Compound; Space group; System; Method; Cell volume per atom [A^3/atom]; measured
SnPtS4; P2/m, #10; (001) in-plane biaxial strain of -0.75%; MACE-MPA-0+D3(BJ) (machine-learned potential); 20.2; -
Ga2AlP3; C222, #21; (010) in-plane biaxial strain of -1.5%; PET-OMAD-S (machine-learned potential); 19.9; -
InGaScAlO6; R3; -3% uniaxial strain along [0001]; MACE-MPA-0 (machine-learned potential); 10.7; -
Ag2Se; Fm-3m, #225; (001) in-plane biaxial strain of +1.2%; PET-OMAD-S (machine-learned potential); 20.7; unstrained Ag2Se (P212121): volume 19.80 Å³/atom (diffraction)